Simulation summary

We ran DFT (PBEsol) on Sn5GeSi4 in R3m (+1% biaxial strain in the (11-20) plane) and found that its unit cell dimension a is 4.237 Å, its c is 53.30 Å, its crystallographic density Dx is 4.723 g/cm3, its nearest-neighbor distance averaged over all atoms is 2.561 Å, its minimum first-shell coordination distance d_min of Ge is 2.429 Å and its longest Ge–X distance (X = first-shell neighbor) is 2.537 Å.
When Na2W3O9 in P-3m1 is calculated with DFT (PBEsol), the unit cell dimension a is 5.453 Å, the c is 6.677 Å, the crystallographic density Dx is 7.162 g/cm3 and the nearest-neighbor distance averaged over all atoms is 2.033 Å.
When Cr2As in P4/nmm (+1% biaxial strain in the (001) plane) is calculated with DFT-LDA, the unit cell dimension a is 3.493 Å, the c is 6.151 Å, the crystallographic density Dx is 7.917 g/cm3, the nearest-neighbor distance averaged over all atoms is 2.413 Å, the minimum first-shell coordination distance d_min of Cr is 2.384 Å and the longest Cr–X distance (X = first-shell neighbor) is 2.660 Å. Experiment gives unstrained Cr2As (Cu2Sb type, P4/nmm) a = 3.62, c = 6.346 Å (X-ray diffraction). Experiment gives unstrained Cr2As (tetragonal, P4/nmm) a density of 7.04 g/cm³ (298 K).
We ran rVV10 on PdSeS in Pca2_1 (+0.75% biaxial strain in the (001) plane) and found that its unit cell dimension a is 7.647 Å, its cell parameter along the b axis is 5.897 Å, its c is 5.740 Å, its crystallographic density Dx is 5.580 g/cm3, its nearest-neighbor distance averaged over all atoms is 2.325 Å and its minimum first-shell coordination distance d_min of Pd is 2.391 Å.
When Al4TeSe2S in P3m1 is calculated with PBE+D3(BJ), the unit cell dimension a is 3.772 Å, the c is 16.36 Å, the crystallographic density Dx is 3.507 g/cm3 and the nearest-neighbor distance averaged over all atoms is 2.473 Å.
We ran DFT (PBEsol) on SnRuSr2O6 in I4/m and found that its unit cell dimension a is 5.582 Å, its c is 8.111 Å, its crystallographic density Dx is 6.453 g/cm3 and its nearest-neighbor distance averaged over all atoms is 2.106 Å.
When SiSn in Pmma is calculated with DFT (PBEsol), the unit cell dimension a is 4.164 Å, the cell parameter along the b axis is 4.248 Å, the c is 6.036 Å, the crystallographic density Dx is 4.566 g/cm3 and the nearest-neighbor distance averaged over all atoms is 2.511 Å.
We ran DFT (PBEsol) on LiBSe2 in Cm (at 10 GPa) and found that its unit cell dimension a is 6.859 Å, its cell parameter along the b axis is 3.193 Å, its c is 5.917 Å, its crystallographic density Dx is 4.756 g/cm3, its nearest-neighbor distance averaged over all atoms is 2.029 Å and its minimum first-shell coordination distance d_min of Li is 2.415 Å.
When SiC in Pmma is calculated with r2SCAN meta-GGA, the unit cell dimension a is 3.011 Å, the cell parameter along the b axis is 3.107 Å, the c is 9.102 Å, the crystallographic density Dx is 3.128 g/cm3, the nearest-neighbor distance averaged over all atoms is 1.837 Å and the minimum Si–neighbor distance d_min is 1.863 Å. In experiments on SiC (moissanite (hexagonal), P63mc), the density is 3.2 g/cm³.
We ran DFT (PBEsol) on RuGe in Pm-3m and found that its unit cell dimension a is 2.999 Å, its crystallographic density Dx is 10.69 g/cm3, its nearest-neighbor distance averaged over all atoms is 2.597 Å, its minimum first-shell coordination distance d_min of Ge is 2.597 Å and its longest Ge–X distance (X = first-shell neighbor) is 2.597 Å.
We ran DFT (PBEsol) on WCoSr2O6 in Fm-3m and found that its unit cell dimension a is 7.861 Å, its crystallographic density Dx is 7.029 g/cm3 and its nearest-neighbor distance averaged over all atoms is 2.100 Å.
When NiTiSi2 in P4/mmm is calculated with DFT (PBEsol), the unit cell dimension a is 3.771 Å, the c is 3.496 Å, the crystallographic density Dx is 5.435 g/cm3, the nearest-neighbor distance averaged over all atoms is 2.571 Å, the minimum first-shell coordination distance d_min of Ni is 2.571 Å and the longest Ni–X distance (X = first-shell neighbor) is 2.667 Å.
We ran PBE+U on V2PrCsO7 in Pmc2_1 and found that its unit cell dimension a is 10.91 Å, its cell parameter along the b axis is 5.378 Å and its c is 5.395 Å.
When AlGaIn2O6 in R3 is calculated with DFT (PBEsol), the unit cell dimension a is 5.177 Å, the c is 14.05 Å, the crystallographic density Dx is 6.451 g/cm3, the nearest-neighbor distance averaged over all atoms is 1.964 Å, the minimum first-shell coordination distance d_min of In is 2.102 Å and the longest In–X distance (X = first-shell neighbor) is 2.294 Å.
We ran DFT (PBE) on AlGaNP in Pmm2 (+0.5% biaxial strain in the (001) plane) and found that its unit cell dimension a is 3.527 Å, its cell parameter along the b axis is 3.591 Å, its c is 4.922 Å, its crystallographic density Dx is 3.774 g/cm3, its nearest-neighbor distance averaged over all atoms is 2.088 Å and its minimum first-shell coordination distance d_min of P is 2.294 Å.
We ran DFT (PBE) on ordered Al1.5Ga0.5O3 in Cm (+4.5% biaxial strain in the (010) plane) and found that its unit cell dimension a is 12.64 Å, its cell parameter along the b axis is 2.928 Å, its c is 5.978 Å, its crystallographic density Dx is 3.811 g/cm3, its nearest-neighbor distance averaged over all atoms is 1.842 Å and its minimum first-shell coordination distance d_min of O is 1.776 Å.
We ran DFT (PBEsol) on La2Mn3Ir3Ge4 in P2/m (+0.75% biaxial strain in the (001) plane) and found that its unit cell dimension a is 5.505 Å, its cell parameter along the b axis is 7.731 Å, its c is 5.475 Å, its crystallographic density Dx is 10.68 g/cm3, its nearest-neighbor distance averaged over all atoms is 2.601 Å and its minimum first-shell coordination distance d_min of Ge is 2.465 Å.
When BiNbLi2O6 in R3 (-2% biaxial strain in the (0001) plane) is calculated with DFT (PBEsol), the unit cell dimension a is 5.239 Å, the c is 14.41 Å, the crystallographic density Dx is 5.990 g/cm3, the nearest-neighbor distance averaged over all atoms is 1.998 Å, the minimum first-shell coordination distance d_min of Nb is 1.891 Å and the longest Nb–X distance (X = first-shell neighbor) is 2.122 Å.
We ran DFT-LDA on WMo3N4 in P-3m1 and found that its unit cell dimension a is 2.821 Å, its c is 11.28 Å, its crystallographic density Dx is 11.28 g/cm3 and its nearest-neighbor distance averaged over all atoms is 2.149 Å.
When VRhSr4O8 in P4/mmm is calculated with PBE+U, the unit cell dimension a is 3.938 Å and the c is 12.56 Å.
When ordered HfS1.75Se0.25 in R3m is calculated with DFT (PBE), the unit cell dimension a is 7.415 Å, the c is 17.98 Å, the crystallographic density Dx is 5.919 g/cm3 and the nearest-neighbor distance averaged over all atoms is 2.570 Å.
When Ni4SiGe3 in Pm (+2% biaxial strain in the (010) plane) is calculated with DFT (PBE), the unit cell dimension a is 5.462 Å, the cell parameter along the b axis is 3.339 Å, the c is 5.916 Å, the crystallographic density Dx is 7.399 g/cm3, the nearest-neighbor distance averaged over all atoms is 2.349 Å and the minimum first-shell coordination distance d_min of Si is 2.290 Å.
We ran DFT (PBE) on ordered W0.5Mo0.5 in Cmmm (-0.75% biaxial strain in the (010) plane) and found that its unit cell dimension a is 3.143 Å, its cell parameter along the b axis is 4.518 Å, its c is 4.453 Å, its crystallographic density Dx is 14.70 g/cm3, its nearest-neighbor distance averaged over all atoms is 2.725 Å and its minimum first-shell coordination distance d_min of W is 2.725 Å.
We ran DFT (PBEsol) on Ag2CO3 in P2_1/m (+1.5% biaxial strain in the (100) plane) and found that its unit cell dimension a is 3.101 Å, its cell parameter along the b axis is 9.728 Å, its c is 5.023 Å, its crystallographic density Dx is 6.096 g/cm3, its nearest-neighbor distance averaged over all atoms is 1.590 Å and its minimum first-shell coordination distance d_min of Ag is 2.186 Å. Measurements on Ag2CO3 (P21/m) find a = 4.852, b = 9.549, c = 3.254 Å (295 K, synchrotron X-ray powder diffraction, on the paper's own axes). Measurements on unstrained Ag2CO3 (P21/m) find a density of 6.077 g/cm³ (given as specific gravity).